Simulation summary

crystal	symmetry	case	theory	remark	volume [Å³/atom]	measured
Fe5Si7	#107	-	SevenNet-l3i5 (machine-learned potential)	-	13	-
Hg2Cd3S3Te2	#160	-	DFT-LDA	-	28	-
NaSrTiBiO6	F-43m	-	WC	-	13	-
MnNbGaC	#187	-	PET-OMat-S (machine-learned potential)	-	13	-
orthorhombic barium indate	-	-	DFT (PBEsol)	-	17	volume = 16.97 Å³/atom (diffraction)
TaCu3	#225	-	mBEEF	-	13	-
Zr2Co2Li	#71	-3% uniaxial deformation along [010]	optB86b-vdW	-	15	-
Pt5Au	#123	-	DFT (PBEsol)	-	15	-
Sc2PSb	P63/mmc	-	DFT (PBEsol)	-	21	-
BaZn2Bi2	I4/mmm	+0.5% uniaxial strain along [110]	DFT (r2SCAN)	-	28	-
γ''-NbNi3	I4/mmm	+0.75% biaxial strain in the (001) plane	DFT (PBEsol)	-	12	unstrained NbNi3 (I4/mmm): volume = 12.14 Å³/atom (diffraction)
YVNi4	#216	-	PET-OMat-S (machine-learned potential)	not the ground state	14	-
L12 FePd3	#221	-	HISS	doubtful: the run may have ended in a false, metastable or unconverged electronic or spin state	14	-
NaBa2Fe2N3	#15	-	MACE-MPA-0 (machine-learned potential)	-	18	-
WMoO5	#38	under an applied pressure of 2 GPa	DFT (r2SCAN)	-	13	-
Fe2PdPt6	C2/m	-	EAM (force field)	-	14	-
spinel cadmium indate	-	under an applied pressure of 12 GPa	DFT (PBEsol)	-	13	CdIn2O4 (Fd-3m) at ambient pressure: volume = 13.75 Å³/atom (diffraction)
PdAgZnAl	#216	-	hybrid DFT (HSE06)	-	15	-
HfPdNi2Si4	#6	+1.2% uniaxial deformation along [001]	DFT (r2SCAN)	doubtful: it relaxed to a cell whose proportions differ from the given one's by over 8%	14	-
InAl2As3	#44	-1% uniaxial deformation along [001]	GFN1-xTB (tight binding)	-	23	-
CuAlSSe	#24	(010)-plane biaxial strain: +2%	hybrid DFT (HSE06)	-	21	-
tetragonal zinc phosphide	-	under an applied pressure of 15 GPa	SevenNet-0 (machine-learned potential)	-	16	Zn3P2 (P42/nmc) at ambient pressure: volume = 18.59 Å³/atom (diffraction)
Sr4Ru2CoNiSi4	Aem2	-	DFT (r2SCAN)	-	24	-
MnNiF6	R-3	-	DFT (r2SCAN)	-	11	-
VCo5Al2	#166	-	MACE-MPA-0 (machine-learned potential)	-	12	-
La3SnN2	#139	under an applied pressure of 2 GPa	BEEF-vdW	-	24	-
oxammite (C2H10N2O5)	-	under an applied pressure of 4 GPa	r2SCAN+D3(BJ)	-	7	C2H10N2O5 (P21212) at ambient pressure: volume = 8.12 Å³/atom (diffraction)
La3Ni2Sn7	#65	-2.4% uniaxial deformation along [010]	DFT (r2SCAN)	-	25	-
TiNb2AlC2	#194	-	PET-OMAD-S (machine-learned potential)	-	13	-
CH6N4O4	#14	-	PET-MAD-S 1.6+D3(BJ) (machine-learned potential)	-	9	volume = 9.09 Å³/atom (296 K, diffraction)
MnAl3	P42/mnm	+0.8% biaxial strain in the (001) plane	PET-OMat-S (machine-learned potential)	-	16	-
triclinic CaGe2O5	-	-	DFT (PBEsol)	-	11	volume = 11.35 Å³/atom (diffraction)